DFT results

When CaSiN2 (Pbca) is measured, the volume is 12.11 Å³/atom (150 K, diffraction). According to GGA-PBEsol, CaSiN₂ in Cmce has a V/N of 12.4 Å3/atom. According to r²SCAN, Ga₃AlAs₃Sb in Amm2 has a lowest zone-center optical phonon frequency (negative if imaginary) of 53.02 1/cm. According to HSE06+BSE, CaHfGeO₅ in C2/c (+2% (001) biaxial strain) has a refractive index n at 589 nm with electron-hole interaction of 1.975. At the SCAN level, Ba₂AuAlO₄ in P4/mmm (remark: doubtful: it includes the strain energy of another functional's geometry) shows an E_f of -2.62 eV per atom. In experiments on Si (diamond, Fd-3m) at ambient pressure, the density is 2.32 g/cm³ (295 K). According to r²SCAN, Si in P2₁/m (at 2 gigapascals) has a unit-cell parameter a of 6.094 Å, a cell parameter along the b axis of 3.819 Å, a lattice constant c of 9.019 Å, a density ρ of 2.302 g/cm^3, an average distance from each atom to its closest neighbor of 2.320 Å and a minimum first-shell distance around Si of 2.269 Å. At the GGA-PBEsol level, CsMg₄P₂As in P4/mmm shows a c13 of 10.96 GPa, a c33 of 42.38 GPa, a c44 of 9.89 GPa, a Hill-averaged Poisson ratio of 0.235, a longitudinal wave velocity of the polycrystalline aggregate of 4.295 km/s and a shear sound speed (polycrystalline) of 2.528 km/s. According to PET-OMat-S (machine-learned potential), SnGe4 in Imma (+2.4% biaxial strain in the (100) plane, other dimensions held) has a strain energy of 10.92 meV atom⁻¹ and a mean biaxial stress (tension positive) of 2.666 GPa. According to GGA-PBEsol, Mn₄Pd₃Fe in P4/mmm has an E_f of 0.01 eV per atom. At the TASK level, SrSnF₆ in R-3m shows a calculated smallest valence-to-conduction band gap at the same k-point of 7.558 eV. At the GGA-PBEsol level, Zn3GaAlO6 in R3m shows a V/N of 10.8 Å3/atom. According to GGA-PBEsol, CsRb₂InBr₃Cl in Pm (+1.6% (001) biaxial strain) has a strain energy of 0.944 meV atom⁻¹ and a mean biaxial stress (tension positive) of 0.240 GPa. According to r²SCAN, LuWN₃ in R3c has an electron band mass of 0.56 mₑ.